{"compound": "monoclinic Mn₂O₇PV", "space_group": "Cm", "method": "PBEsol+U", "remark": "doubtful: it includes the strain energy of another functional's geometry", "Mn₂V₂O₇–Mn₂P₂O₇ mixing energy (C2/m endmembers as reference) [meV atom⁻¹]": -12.21}
{"compound": "cubic ordered Ga₀.₇₅Al₀.₂₅N", "space_group": "P4̄3m", "system": "neutral H interstitial defect (Hᵢ), 32-atom simulation cell, with respect to the elemental phases", "method": "WC", "remark": "doubtful: it includes the strain energy of another functional's geometry", "defect formation enthalpy ΔH_f [eV]": 3.00}
{"compound": "monoclinic ordered ZnTe₀.₂₅S₀.₂₅Se₀.₅", "space_group": "Pm", "method": "MACE-MPA-0 (machine-learned potential)", "formation enthalpy [eV atom⁻¹]": -0.65}
{"compound": "tetragonal NbO₄Ti", "space_group": "P4̄2₁m", "system": "neutral Ti-on-Nb antisite defect (Ti(Nb)), 24-atom simulation cell", "method": "rSCAN", "remark": "doubtful", "average DOS within approximately ±0.4 eV of the Fermi level [states/eV per atom]": 0.450}
{"compound": "ilmenite-type GeO₃Zn", "system": "(112̄0) slab, 7.5 Å thick layer", "method": "rigid-ion Morse (force field)", "surface formation energy [J/m²]": 1.86}
{"compound": "tetragonal CoCu₂", "space_group": "I4/mmm", "system": "(100) slab, 4.9 Å thick layer", "method": "DFT-PBE", "net spin moment [μB/atom]": 0.58}
{"compound": "marcasite-type RuSb₂", "system": "at a (001) biaxial strain of -2.4%", "method": "DFT-PBE", "unit-cell parameter a [Å]": 5.874, "lattice constant b [Å]": 6.581, "c lattice constant [Å]": 3.272, "experiment": "RuSb2 (Pnnm): a = 5.951, b = 6.674, c = 3.179 Å (diffraction, on the paper's own axes)"}
{"compound": "fcc Li", "system": "(001) slab, 8.6 Å thick layer", "method": "DFT-PBEsol", "surface formation energy [J/m²]": 0.51}
{"compound": "B2NP", "space_group": "P3m1", "system": "(11-20) surface, 7.2 Å film", "method": "DFT-PBE", "electron affinity [eV]": 3.90}
{"compound": "ZrSiO4", "space_group": "C2", "method": "HSEsol", "computed bandgap energy [eV]": 6.46, "experiment": "ZrSiO4 (I41/amd): band gap 7.1 eV (estimate from synchrotron-excited luminescence spectra)"}
{"compound": "stishovite (O₂Si)", "space_group": "P4₂/mnm", "system": "(110) slab, 9.0 Å thick layer", "method": "DFT-PBE", "mean NN distance [Å]": 1.746, "slab thickness between the outermost nuclei [Å]": 8.319, "minimum atomic pair distance r_min [Å]": 1.682}
{"compound": "tetragonal HfZnZr", "space_group": "I4mm", "system": "(110) slab, 4.5 Å thick layer", "method": "MACE-MPA-0 (machine-learned potential)", "surface formation energy [J/m²]": 1.50}